BaTm2NiO5 (Pnma): calculated and measured properties

Volume. Calculations give 13.06 Å³/atom with r2SCAN meta-GGA and 13.12 Å³/atom with r2SCAN+U. In the lab it is 13.37 Å³/atom (diffraction).